Calculated properties

Compound	Symmetry	Case	Functional	Remark	Result	measured
NiAs-type IrSb	-	+1.2% axial strain in the [1-100] direction	HSE06 hybrid DFT	-	mean atomic volume 19.3 Å³/atom	-
MgCO3	No. 150	+1% axial strain in the [0001] direction	DFT (PBEsol)	without LO-TO splitting	top zone-centre optical mode 1454 cm^-1	unstrained MgCO3 (R-3c): highest zone-centre phonon 1446 cm⁻¹ (single crystal, Raman)
ordered MgS0.5Se0.5	No. 166	+0.5% (0001) biaxial strain	GW (G0W0 from PBE)	-	theoretical min. direct gap 4.058 eV	-
Y2In2S	R-3m	+2% biaxial strain in the (0001) plane	r2SCAN meta-GGA	without LO-TO splitting	top zone-centre optical mode 307 cm^-1	-
ScAgAl	No. 187	-	DFT (PBEsol)	doubtful	electron-phonon resistivity at 300 K 32.0 μΩ cm	-
Sc2Hf2O7	No. 12	-	DFT-LDA	-	theoretical energy gap 4.35 eV	-
ZrAl2Ga	No. 123	in the ZrZn2Ga lattice	HSE12s	-	theoretical energy gap 0.00 eV	-
OsP4	No. 20	-	r2SCAN meta-GGA	-	static dielectric constant 20.3	-